First-principles data

Au, at 6 GPa
functional: DFT-LDA
V/N: 16.1 A^3/atom
lab value: Au (Fm-3m) at ambient pressure: volume = 16.96 Å³/atom (diffraction)